When a sheet of HfZrTa2Se8 is calculated with DFT (PBEsol) (remark: doubtful), the electronic density of states near the Fermi level (within about 0.4 eV) is 0.406 states/eV per atom.

When Ga replacing Si (site 1 of 2) in Ge2Si (space group P3m1) (+4.5% biaxial strain in the (0001) plane (cubic {111}), 1 in 8 substituted) is calculated with DFT (PBEsol), the ΔE_sub is 0.16 eV.

We ran rVV10 on Mn replacing Zn (site 2 of 2) in MgHg3Zn2O6 (space group P3m1) (on 1 of 6 sublattice sites) and found that its lattice parameter a is 3.403 angstrom, its length of lattice vector c is 17.95 angstrom, its mean dopant–neighbour distance over the 4 closest atoms is 1.930 angstrom and its relative change in volume per atom is 0.060 %.

When AlInGa2P3As (space group Pm) is calculated with GFN1-xTB (tight binding), the bulk modulus B is 69 GPa.

We ran revPBE+SOC on a hcp elemental thallium(11-20) slab (10.3 Å thick film) and found that its computed VBM–CBM gap is 0.00 eV. In the lab, bulk Tl (P63/mmc) shows a band gap of 0 eV (a metal, no gap).

We ran DFT (PBEsol) on a cubic cesium hexaiodozirconate(111) slab (13.3 Å thick film) and found that its conduction band minimum below the vacuum level is 3.80 eV.

We ran DFT (PBE) on Sn replacing Sb (next to 3 Ga and 1 In) in InGa2PSb2 (space group P3m1) (on 1 of 8 sublattice sites) and found that its lattice parameter a is 4.299 angstrom, its length of lattice vector c is 10.80 angstrom, its mean dopant–neighbour distance over the 4 closest atoms is 2.666 angstrom and its relative change in volume per atom is -0.481 %.

We ran MACE-MPA-0 (machine-learned potential) on Al3AsSb2 (space group P3m1) and found that its ΔHf is -0.24 eV atom⁻¹.

When an α-cristobalite-like carbon dioxide(001) slab (5.6 Å thick film) is calculated with r2SCAN meta-GGA (remark: doubtful: it includes the strain energy of another functional's geometry), the surface formation energy is -0.45 J m⁻².

We ran B3LYP on Sn replacing Ga (site 1 of 5) in Ga5AlP6 (space group P3m1) (20% Sn doping) (remark: doubtful) and found that its computed largest gap near EF is 0.649 eV, its total magnetization of the cell is 0.500 μB and its max. atomic spin moment ms is 0.101 μB.

When a freestanding sheet of Al2InGaSe4 is calculated with HSE06 hybrid DFT (remark: doubtful), the conduction band minimum below the vacuum level is 3.70 eV.

When Ga replacing In in chalcopyrite copper indium selenide (on 1 of 8 sublattice sites) is calculated with DFT (PBEsol), the ΔE_sub is -0.12 eV.

We ran HSE06@PBE on In4Se3S (space group Cm) and found that its computed Eg^dir is 1.006 eV.

We ran PBE0 on Sb substituting for S in pyrite-type CdS2 (space group Pa-3) (1 in 16) and found that its computed largest gap near EF is 1.632 eV and its computed energy of the lowest unoccupied state relative to the highest occupied state is 0.000 eV.

We ran HSE06@PBE on an orthorhombic plumbous fluoride(001) slab (11.5 Å thick film) and found that its computed VBM–CBM gap is 5.63 eV. As measured, bulk PbF2 (cubic, Fm-3m) has a band gap of 5.0 eV.

We ran DFT (PBE) on a Si2GeSn(11-20) slab (space group P3m1) (hydrogen-terminated film, 4.1 Å thick) (remark: doubtful: it includes the strain energy of another functional's geometry) and found that its excess energy per unit surface area vs. the bulk and free H2 molecules is 0.118 J m⁻².

We ran r2SCAN meta-GGA on a freestanding sheet of In6Te3SeS2 (remark: doubtful) and found that its conduction band minimum below the vacuum level is 4.06 eV.

We ran DFT (PBE) on a B2NP(11-20) slab (space group R3m) (7.2 Å thick film) and found that its computed VBM–CBM gap is 0.19 eV.

When the (001) surface of NbGe2 (space group I4/mmm) (12.7 Å film) is calculated with r2SCAN meta-GGA (remark: doubtful: it includes the strain energy of another functional's geometry), the surface formation energy is 1.22 J m⁻².

We ran r2SCAN+rVV10 on SnPS3 (space group Pc) and found that its computed largest gap near EF is 2.140 eV and its computed energy of the lowest unoccupied state relative to the highest occupied state is 2.140 eV.

When a Ge5C(100) slab (space group Imm2) (3.8 Å thick film) is calculated with RPBE, the IP is 4.59 eV.

We ran HSE06@PBE on the (001) surface of rock-salt LiBr (space group Fm-3m) (16.5 Å film) and found that its computed Eg^dir is 6.008 eV. In experiments on bulk LiBr (Fm-3m), the band gap is 7.6 eV.

We ran r2SCAN meta-GGA on a neutral F interstitial defect in HfZrTiGeO8 (space group I-4) (calculated in a cell of 24 atoms) and found that its total magnetization of the cell is 1 μB and its max. atomic spin moment ms is 0.234 μB.

We ran DFT (PBEsol) on a gallium mononitride(10-10) slab (8.3 Å thick film) and found that its IP is 5.73 eV. Experiment gives GaN (P63mc) an ionisation energy of 7.5 eV (p-type; sum of electron affinity and band gap).